Calculated properties

crystal; symmetry; case; method; remark; result; measured
ordered Hf₀.₅Ti₀.₅C; P-6m2, #187; -; LDA; -; formation energy -0.82 eV per atom; -
ZnGeAsP; P-4, #81; 2 + 2 superlattice; HSE06@PBE; -; theoretical bandgap energy 1.63 eV; -
BiSbTe₃; -; 2D form, two layers, parallel, Te over Te; PBE+D3(BJ); -; interlayer binding energy E_b of the two sheets 0.238 J/m2; -
AsSbSe₂Te; -; 2D form, two layers, turned 180°, Se over Te; PBEsol+D3(BJ); doubtful; ionization potential (IP) 5.26 eV; -
FeCo2CSn; P4/mmm; -; PET-OMat-S (machine-learned potential); -; formation energy -0.01 eV per atom; -
SrMgZnN₂; P2/m, #10; 1 + 1 superlattice; PBE; -; "mean nearest-neighbour (NN) distance of magnesium for a coordination number of 4 2.173 Å; mean nearest-neighbour (NN) distance of zinc for a coordination number of 4 2.191 Å"; -
CdMnO₂; P3m1, #156; -; LDA; not the ground state; "N(E) within ~0.4 eV of E_F 0.210 states/eV per atom; spin polarisation near the Fermi level 45.65 %"; -
Ba3SrBiSb; Pmmm; 2 + 2 superlattice; MACE-MPA-0 (machine-learned potential); -; formation energy -0.82 eV per atom; -
TaS₂ (tantalum disulfide); -; 2D form, two layers, turned 180°, S over a hollow; PBE+D3(BJ); -; "lattice parameter along the a axis 3.305 Å; average nearest-neighbor distance 2.468 Å; distance between the outermost atomic planes 9.029 Å; centre-to-centre interlayer spacing 5.888 Å"; -
Hf₂CN; P4/mmm, #123; 1 + 1 superlattice; LDA; -; volume per atom 11.6 Å³ per atom; -
NbOS; -; sheet, two layers, turned 180°, O over a hollow; PBE; -; N(E) within ~0.2 eV of E_F 1.193 states/eV per atom; -
BaSrHfSnO6; F-43m; 1 + 1 superlattice; MS2; -; theoretical bandgap energy 4.49 eV; -
Li4Hf2TaV; Pmm2; 1 + 1 superlattice; PBEsol; -; N(E) within ~0.4 eV of E_F 0.785 states/eV per atom; -
GeSb2Te4; -; sheet, two layers, turned 180°, Te over a deeper Te; HSE06; doubtful: the gap is so narrow that the bands may be crossed or inverted; theoretical bandgap energy 0.05 eV; -
Mg₃Sn₃S₄Se₂; P2/m, #10; 1 + 1 superlattice; LDA; doubtful: it includes the strain energy of another functional's geometry; formation energy -0.87 eV per atom; -
GaN (gallium nitride); P6₃/mmc, #194; -; PBE; -; volume per atom 11.7 Å³ per atom; GaN (P63mc): volume 11.52 Å³/atom (diffraction)